Computed values

trigonal Ru2Pt (P-3m1, no. 164) was studied in DFT (PBEsol) (remark: without LO-TO splitting), where its highest Γ-point phonon frequency equals 265 cm^-1.
Ti2CSn MAX phase (-2% uniaxial deformation along [0001]) was studied in DFT (r2SCAN), where its volume equals 14.7 Å3/atom.
Within DFT (PBEsol), trigonal BeZnS2 (P3m1, no. 156) (+3% uniaxial deformation along [0001]) is found to have a hole effective mass (harmonic mean over directions) of 0.527 m₀, a strain energy of 7.541 meV per atom and a uniaxial tensile stress (negative in compression) of 4.944 GPa.
Within DFT (PBEsol), L12 PdCu3 (Pm-3m) (+1.6% biaxial strain in the (001) plane) (remark: doubtful) is found to have a mean magnitude of the group velocity on the Fermi surface of 7.016 10⁵ m/s.
cubic BaF2 was studied in BLYP+D3, where its volume equals 20.4 Å3/atom. In experiments on it, the volume is 19.86 Å³/atom (diffraction).
TaIrNiAl (P4mm) was studied in DFT (r2SCAN), where its Debye characteristic temperature from elastic data equals 397.6 K.
LaAl2Ge2 (P-3m1) (+2% uniaxial strain along [0001]) was studied in DFT (PBEsol), where its ab-plane electron-phonon resistivity at room temperature equals 16.72 μΩ·cm, its phonon resistivity ρph parallel to c at room temperature equals 72.52 μΩ·cm, its λ equals 0.347 and its conduction-electron mean free path at room temperature equals 8.050 nm.
Within PET-OMAD-S (machine-learned potential), A15 V3Sn is found to have an enthalpy of formation of -0.11 eV atom⁻¹. When V3Sn (Pm-3n) is measured, the formation enthalpy is -66.9 kJ/mol, or -0.173 eV/atom (cubic, 298 K).
Within DFT-LDA, cubic GeC7 (P-43m, no. 215) (remark: doubtful: it includes the strain energy of another functional's geometry) is found to have a ΔE_mix vs. Fd-3m Ge and Fd-3m C of 720.8 meV per atom.
AlH3 (R-3c) (at 5 GPa) was studied in GW (G0W0 from PBE), where its theoretical lowest direct band-gap energy E_dir equals 5.136 eV. Measurements on AlH3 (R-3c) at ambient pressure find an optical gap of 3.72 eV (powder, UV-vis diffuse reflectance absorption edge).
alpha-Li2O (pressurized to 2.5 GPa) was studied in GLLB-SC, where its electron effective mass m* equals 0.58 m₀.
zinc-blende ZnSe (F-43m, no. 216) was studied in PET-OMAD-S (machine-learned potential), where its average κL at room temperature equals 18.15 W/m-K and its average lattice thermal conductivity of the isotopically pure crystal at room temperature equals 19.05 W/m-K. As measured, it has a thermal conductivity of 18 W/(m K) (cubic, single crystal).
zinc-blende CdSe (F-43m, no. 216) (+1% (001) biaxial strain) was studied in bond-order (force field), where its volume equals 27.8 Å3/atom. Measurements on unstrained CdSe (P63mc) find a volume of 28.05 Å³/atom (diffraction).
zinc-blende ZnS (pressurized to 2.5 GPa) was studied in PET-OMAD-S (machine-learned potential), where its Voigt–Reuss–Hill shear modulus equals 32.90 GPa, its polycrystalline Young's modulus (Hill) equals 87.65 GPa, its elastic stiffness c11 equals 112.5 GPa, its elastic stiffness c12 equals 74.04 GPa, its elastic stiffness c44 equals 47.14 GPa and its polycrystalline Poisson's ratio ν (Hill average) equals 0.332. When ZnS (cubic ZnS structure, F-43m) at ambient pressure is measured, the C44 is 46.2 GPa. When ZnS (cubic, F-43m) at ambient pressure is measured, the shear modulus is 33 GPa (polycrystal, 293 K, isotropic average from single-crystal data) and the C11 is 102 GPa. When ZnS (zincblende, F-43m) at ambient pressure is measured, the Young's modulus is 75 GPa, the C12 is 63 GPa (298 K) and the Poisson's ratio is 0.318 (polycrystal, CVD multispectral grade).
Within DFT (PBEsol), KO3Cl phase II is found to have a softest optical mode frequency at q = 0 (negative if unstable) of 94.13 cm^-1.
Within DFT-LDA, rutile-type IrO2 is found to have a DOS near EF (about ±0.2 eV) of 0.468 states/eV per atom.